Computed values

Formula & Space group & Case & Method & Remark & Result & experiment \\
\hline
zircon-type scandium vanadate & - & lead substitutional on scandium, with 12.5% lead & DFT-HSE06 & - & calculated widest gap near the Fermi level 1.691 eV; calculated gap between filled and empty levels 1.025 eV; net spin moment of the cell 1 μB; largest spin moment on one atom 0.256 μB & undoped ScVO4 (I41/amd): optical gap = 3.49 eV (77 K, lowest band of the luminescence excitation spectrum) \\
In5AlP5As & Pm & neutral Al-on-In antisite (site 5 of 5), 24-atom cell & DFT-r2SCAN & - & calculated widest gap near the Fermi level 1.182 eV; calculated gap between filled and empty levels 1.182 eV & - \\
W$_{2}$Pt$_{3}$Pd & Pmm2, no. 25 & - & DFT-PBEsol & - & formation energy -0.3 eV per atom & - \\
LaYAl$_{2}$ & P4/mmm, no. 123 & - & MS1 & - & calculated band gap 0.0 eV & - \\
MoSiC$_{2}$ & R3m, no. 160 & neutral carbon vacancy (next to 3 Mo and 1 Si), 32-atom supercell, referenced to the pure elements & DFT-PBEsol & - & formation energy 0.7 eV & - \\
Ti2Zn5Si & Pbam & (100) surface, 13.7 Å film & DFT-r2SCAN & - & density of states within about 0.2 eV of the Fermi level 0.520 states/eV per atom & - \\
scheelite zirconium germanate (1 0 1) surface & - & 4.4 Å thick layer & DFT-HSE06 & - & mean distance to the nearest neighbour 1.788 Å; distance between the film's outermost nuclei 4.062 Å; shortest distance between two atoms 1.732 Å & - \\
YPo (0 0 1) surface & Fm$\bar{3}$m, no. 225 & 9.4 Å thick layer & DFT-PBEsol & - & surface energy 0.4 J/m² & - \\
pyrochlore manganese pyroantimonate & - & fluorine substitutional on oxygen (4-fold site), sublattice concentration 1/28 & r2SCAN+rVV10 & not the ground state; doubtful: it includes the strain energy of another functional's geometry & substitution energy -0.9 eV & - \\
alpha-magnesium sesquicarbide & - & antimony substitutional on magnesium, sublattice concentration 1/12 & DFT-r2SCAN & - & lattice constant a 5.248 Å; lattice constant b 6.704 Å; lattice constant c 3.748 Å; change in volume per atom 5.297 % & - \\
Nb3TiC2Sn2 & P3m1 & Al substituting for Sn (next to 6 Nb and 6 Sn), 1 in 8 & rev-vdW-DF2 & doubtful: it includes the strain energy of another functional's geometry & substitution energy -0.5 eV & - \\
NbPd14Au & P4/mmm & neutral Au-on-Pd antisite (site 2 of 5), 32-atom cell & DFT-PBEsol & - & density of states within about 0.4 eV of the Fermi level 1.075 states/eV per atom & - \\
YSc$_{7}$N$_{8}$ & P4/mmm, no. 123 & carbon substitutional on nitrogen (site 3 of 5), with 12.5% carbon & DFT-r2SCAN & - & lattice constant a 3.235 Å; lattice constant c 18.41 Å; mean distance from the doped site to its 6 nearest neighbours 2.335 Å; change in volume per atom 1.722 % & - \\
Sr$_{5}$Se$_{4}$Te & I4/m, no. 87 & - & DFT-PBEsol & - & bulk modulus 43 GPa & - \\
MgLaCuZn (1 1 0) surface & F$\bar{4}$3m, no. 216 & 12.2 Å thick layer & vdW-DF & - & density of states within about 0.2 eV of the Fermi level 0.611 states/eV per atom & - \\
Ni$_{8}$N & Fm$\bar{3}$m, no. 225 & - & DFT-HSE06 & - & net magnetic moment 0.6 μB per atom & - \\
ScIr2In & Fm-3m & neutral In vacancy, 32-atom cell, from the pure elements & DFT-r2SCAN & - & formation energy 3.5 eV & - \\
Sc$_{3}$PdNi$_{2}$ & P4/mmm, no. 123 & cobalt substitutional on nickel, sublattice concentration 1/8 & DFT-HSE06 & - & density of states within about 0.4 eV of the Fermi level 0.518 states/eV per atom & - \\
SrAg$_{2}$Al$_{2}$ (1 0 0) surface & I4/mmm, no. 139 & 6.5 Å thick layer & MACE-MPA-0 (machine-learned potential) & - & surface energy 0.8 J/m² & - \\
MnPt$_{2}$Al (1 1 0) surface & P4/mmm, no. 123 & 4.0 Å thick layer & DFT-r2SCAN & not the ground state & work function 4.7 eV & - \\
In$_{3}$GaPSb$_{3}$ (11$\bar{2}$0) surface & R3m, no. 160 & 4.4 Å thick layer & HISS & - & ionization potential 5.5 eV & - \\
Ti2NbPd & P4/mmm & (110) surface, 9.0 Å film & PET-OMat-S (machine-learned potential) & - & surface energy 1.7 J/m² & - \\
MoW$_{2}$FeS$_{4}$ & P$\bar{1}$, no. 2 & - & DFT-r2SCAN & - & formation energy -0.6 eV per atom & - \\
FePdPt$_{3}$ & Cm, no. 8 & - & DFT-PBEsol & - & energy of mixing from FePt4 and FePd4 in the I4/m structure -10.31 meV/atom; Poisson's ratio (Hill average) 0.347; longitudinal speed of sound in a polycrystal 4.524 km/s; transverse speed of sound in a polycrystal 2.187 km/s; elastic Debye temperature 301.0 K & - \\